First-principles data

Crystal; Symmetry; Case; Theory; Remark; Result; measured
C5FeO5; #15; under 3 GPa pressure; rVV10; doubtful: two programs disagree under rVV10; electron effective mass 4.45 m_e; -
C18H10Cl2O2S2; P-1; -; r2SCAN+D3(BJ); -; formation energy -0.16 eV/atom; -
Cu3Si; Fm-3m; -; PET-OMat-S (machine-learned potential); -; "elastic constant C11 128.0 GPa; elastic constant C12 143.2 GPa; elastic constant C44 78.91 GPa"; -
Ta2Se3; #11; biaxially strained by +1.5% in the (001) plane; LAK; -; density of states within about 0.2 eV of the Fermi level 0.367 states/eV per atom; -
FeAlGe; #107; -; hybrid DFT (HSE06); -; volume 13.0 Å³/atom; -
ScTi2AlO6; #146; -; DFT (r2SCAN); -; magnetic moment 0.20 μB/atom; -
BaMg2; #15; -; PET-MAD-S 1.6 (machine-learned potential); -; volume 36.4 Å³/atom; BaMg2 (P63/mmc): volume 34.16 Å³/atom (diffraction)
Ca2AlNbO6; #225; -; DFT-PBEsol; -; volume 11.2 Å³/atom; -